Computed values

Task: estimate the DFT (r2SCAN) result for Sc4N3 in C2/m.
Answer: average volume per atom 13.3 Å3/atom

Experiment gives KCuO2 (Cmcm) a volume of 17.39 Å³/atom (diffraction).
Task: estimate the r²SCAN+U result for KCuO2 in Cmcm.
Answer: average volume per atom 17.3 Å3/atom

Task: estimate the DFT (r2SCAN) result for Ti7Ge2N10 in P-3m1.
Answer: average volume per atom 10.2 Å3/atom

Task: estimate the DFT (r2SCAN) result for Ti4LaCa3N8 in Cmm2.
Answer: average volume per atom 13.4 Å3/atom